Simulation summary

Compound, Symmetry, Case, expt., Method, Remark, Highest optical phonon frequency at Γ [cm-1]
Zn2SeTe, R3m, -1% biaxial strain in the (0001) plane, -, Stillinger-Weber (force field), without LO-TO splitting, 318
Fe3MnNi2B6, #38, -, -, MACE-MPA-0 (machine-learned potential), without LO-TO splitting, 715
cubic gallium nitride, -, +1.2% (001) biaxial strain, unstrained GaN (F-43m): highest zone-centre phonon = 552 cm⁻¹, PBE+D3(BJ)-ATM, without LO-TO splitting, 524
β-HgS, F-43m, -, "HgS (F-43m): highest zone-centre phonon = 177 cm⁻¹ (film, optical spectra)", r2SCAN meta-GGA, without LO-TO splitting, 157
TiPtS2Se2, P2/m, -, -, PBE+D3(BJ), without LO-TO splitting, 321
cubic LAO, #221, +3% (111) biaxial strain, -, DFT (PBE), without LO-TO splitting, 600
KScTi2O6, I-42m, -, -, SevenNet-0 (machine-learned potential), without LO-TO splitting, 756
Al2AsSb, R3m, +0.75% biaxial strain in the (0001) plane, -, PBE+D3, without LO-TO splitting, 353
ordered KCl0.5Br0.5, #166, -3% (0001) biaxial strain, -, BLYP, without LO-TO splitting, 144
K4SrSe2F2, #123, -, -, PET-MAD-S 1.6+D3(BJ) (machine-learned potential), without LO-TO splitting, 292
ordered Ga0.25Al0.75N, #215, under 16 GPa, -, CHGNet 0.3.0 (machine-learned potential), without LO-TO splitting, 716
zincblende aluminum arsenide, #216, "-4.5% (001) biaxial strain, out-of-plane dimension fixed", "unstrained AlAs (zinc blende, F-43m): highest zone-centre phonon = 363 cm⁻¹ (Raman)", DFT (PBE), without LO-TO splitting, 389
LiSrGaP2, #119, -, -, WC, without LO-TO splitting, 438
PtH4, I41md, +1% biaxial strain in the (001) plane, -, PET-OMAD-S (machine-learned potential), without LO-TO splitting, 2249
HfTaV2Si4, #47, -, -, PET-MAD-S 1.6 (machine-learned potential), without LO-TO splitting, 397
zinc silicon nitride (ZnSiN2), #187, -, -, DFT-LDA, without LO-TO splitting, 755
zincblende cadmium selenide, -, +1.5% axial strain in the [001] direction, "unstrained CdSe (zincblende, F-43m): zone-centre TO phonon = 169 cm⁻¹ (300 K)", vdW-DF-C09, without LO-TO splitting, 182
LaLuV2O8, I-4m2, -, -, PET-MAD-S 1.6 (machine-learned potential), without LO-TO splitting, 865
InAlSb2, P3m1, +1% biaxial strain in the (0001) plane, -, DFT (PBEsol), without LO-TO splitting, 301
beta-magnesium arsenide, #164, +2% (10-10) biaxial strain, -, DFT (PBEsol), without LO-TO splitting, 283
NaAlSi, #129, +1.5% (001) biaxial strain, -, DFT (PBEsol), without LO-TO splitting, 387
GeSSe, #156, -, -, rev-vdW-DF2, without LO-TO splitting, 332
rock-salt NaF, Fm-3m, -1% uniaxial strain along [110], unstrained NaF (Fm-3m): highest zone-centre phonon = 250.5 cm⁻¹, DFT (PBE), without LO-TO splitting, 233
Al2CS, #160, "ε = +1% along [1-100], all other strain components zero", -, DFT (PBE), without LO-TO splitting, 716
low kalsilite (KAlSiO4), -, +2% (0001) biaxial strain, -, DFT (PBEsol), without LO-TO splitting, 1103
Ba2ZrSnO6, #123, +1% (001) biaxial strain, -, PET-OMat-S+D3(BJ) (machine-learned potential), without LO-TO splitting, 704
ordered Nb0.5Ta0.5, #221, -, -, SCAN, without LO-TO splitting, 188
ordered AlSb0.75P0.25, #215, -, -, PET-OMat-S+D3(BJ) (machine-learned potential), without LO-TO splitting, 371
HfN, P63/mmc, "+3.6% uniaxial strain along [0001], other dimensions held", -, r2SCAN meta-GGA, without LO-TO splitting, 576
LiZn3SbO6, R-3c, -, -, MACE-MPA-0 (machine-learned potential), without LO-TO splitting, 751
MoSeTe, -, sheet, -, MACE-MPA-0 (machine-learned potential), without LO-TO splitting, 304
ordered Hf0.5Ti0.5O2, #119, -, -, DFT (PBEsol), without LO-TO splitting, 681